LiAgGa2 [Fm-3m, cubic]; DFT (PBE) (remark: without LO-TO splitting); highest Γ-point phonon frequency 278 cm-1
Cs2TeI6 [Fm-3m]; DFT (PBEsol) (remark: without LO-TO splitting); highest Γ-point phonon frequency 162 cm-1
Fe6AgNi [P-6m2]; EAM (force field) (remark: without LO-TO splitting); highest Γ-point phonon frequency 251 cm-1
AgSbZr2O6 [P4/mmm, tetragonal]; SevenNet-0 (machine-learned potential) (remark: without LO-TO splitting); highest Γ-point phonon frequency 734 cm-1
CuPt-ordered GaAlAs2; r2SCAN meta-GGA (remark: without LO-TO splitting); highest Γ-point phonon frequency 364 cm-1
La2Al3In [Pmm2, orthorhombic]; PET-OMat-S (machine-learned potential) (remark: without LO-TO splitting); highest Γ-point phonon frequency 313 cm-1
Ru6AgNi [P-6m2, hexagonal]; MACE-MPA-0 (machine-learned potential) (remark: without LO-TO splitting); highest Γ-point phonon frequency 232 cm-1
LaGeSn [I-4m2, tetragonal]; MACE-MPA-0 (machine-learned potential) (remark: without LO-TO splitting); highest Γ-point phonon frequency 190 cm-1
LuInAl2O6 [Cm, monoclinic]; MACE-MPA-0+D3(BJ) (machine-learned potential) (remark: without LO-TO splitting); highest Γ-point phonon frequency 772 cm-1
LiGa [Fd-3m, cubic], on the lattice of LiAl; r2SCAN meta-GGA (remark: without LO-TO splitting); highest Γ-point phonon frequency 333 cm-1
LiAc4HgGe2 [R-3m, rhombohedral]; PET-MAD-S 1.6 (machine-learned potential) (remark: without LO-TO splitting); highest Γ-point phonon frequency 253 cm-1
α-GeTe [R3m, rhombohedral], +1.6% biaxial strain in the (0001) plane; DFT (PBE) (remark: without LO-TO splitting); highest Γ-point phonon frequency 128 cm-1; vs expt.: unstrained GeTe (rhombohedral, R3m): highest zone-centre phonon = 122 cm⁻¹ (A1 mode, Raman)
SiGe [P3m1]; Tersoff (force field) (remark: without LO-TO splitting); highest Γ-point phonon frequency 515 cm-1; vs expt.: Si0.5Ge0.5 (diamond-type random alloy, Fd-3m): highest zone-centre phonon = 490 cm⁻¹ (film, 300 K, Raman scattering)
TaRuCoAl [P4mm, tetragonal], +0.75% biaxial strain in the (001) plane; DFT (PBEsol) (remark: without LO-TO splitting); highest Γ-point phonon frequency 375 cm-1
Ba2SiNbS6 [P-3m1, trigonal]; MACE-MPA-0 (machine-learned potential) (remark: without LO-TO splitting); highest Γ-point phonon frequency 354 cm-1
γ-CuBr [F-43m, cubic]; DFT (PBEsol) (remark: without LO-TO splitting); highest Γ-point phonon frequency 145 cm-1; vs expt.: highest zone-centre phonon = 135 cm⁻¹ (77 K, inelastic neutron scattering)
SnSSe, 2D sheet; MACE-MPA-0 (machine-learned potential) (remark: without LO-TO splitting); highest Γ-point phonon frequency 329 cm-1
MoN [P63/mmc, hexagonal]; PET-OMAD-S (machine-learned potential) (remark: without LO-TO splitting); highest Γ-point phonon frequency 618 cm-1
Al5N2PAs2 [R3m, rhombohedral]; DFT (PBE) (remark: without LO-TO splitting); highest Γ-point phonon frequency 673 cm-1
C, 2D sheet, +0.5% uniaxial strain in its plane, at right angles to a shortest lattice vector; PW91 (remark: doubtful: the k-mesh, or the interpolation on it, may be too coarse; without LO-TO splitting); highest Γ-point phonon frequency 1594 cm-1
CaBrCl [P2/m, monoclinic], +2.4% biaxial strain in the (001) plane; DFT (PBEsol) (remark: without LO-TO splitting); highest Γ-point phonon frequency 227 cm-1
elpasolite Cs2LiLaCl6 [Fm-3m, cubic]; SevenNet-0 (machine-learned potential) (remark: without LO-TO splitting); highest Γ-point phonon frequency 253 cm-1
AlB2-type NbB2 [P6/mmm, hexagonal]; DFT-LDA (remark: without LO-TO splitting); highest Γ-point phonon frequency 828 cm-1
SrLu2SnO6 [R32, rhombohedral]; MACE-MPA-0 (machine-learned potential) (remark: without LO-TO splitting); highest Γ-point phonon frequency 662 cm-1
cubic CeO2; MACE-MPA-0 (machine-learned potential) (remark: without LO-TO splitting); highest Γ-point phonon frequency 410 cm-1; vs expt.: highest zone-centre phonon = 465 cm⁻¹ (fluorite)
SiC [Amm2]; non-SCC DFTB (tight binding) (remark: without LO-TO splitting); highest Γ-point phonon frequency 907 cm-1; vs expt.: SiC (3-layer polytype, F-43m): highest zone-centre phonon = 795 cm⁻¹ (Raman)
alpha-Sn, -1.6% uniaxial strain along [001]; GFN1-xTB (tight binding) (remark: without LO-TO splitting); highest Γ-point phonon frequency 216 cm-1; vs expt.: Sn (diamond cubic (alpha-Sn), Fd-3m): highest zone-centre phonon = 198 cm⁻¹ (film, 300 K, Raman spectroscopy)
LaLuO3 [P3m1, trigonal], -0.8% biaxial strain in the (0001) plane; SevenNet-0 (machine-learned potential) (remark: without LO-TO splitting); highest Γ-point phonon frequency 517 cm-1
SnGeSi4 [P3m1, trigonal], +1.5% uniaxial strain along [1-100], other dimensions held; GFN1-xTB (tight binding) (remark: without LO-TO splitting); highest Γ-point phonon frequency 412 cm-1
Al4PSb3 [Pmm2, orthorhombic], +2% biaxial strain in the (001) plane; DFT (PBEsol) (remark: without LO-TO splitting); highest Γ-point phonon frequency 385 cm-1
HfSe2, sheet; DFT-LDA (remark: without LO-TO splitting); highest Γ-point phonon frequency 228 cm-1
1T-PtS2, on the lattice of PtSe2; PBE+D3(BJ) (remark: without LO-TO splitting); highest Γ-point phonon frequency 303 cm-1; vs expt.: PtS2 (P-3m1): highest zone-centre phonon = 343 cm⁻¹ (film, Raman)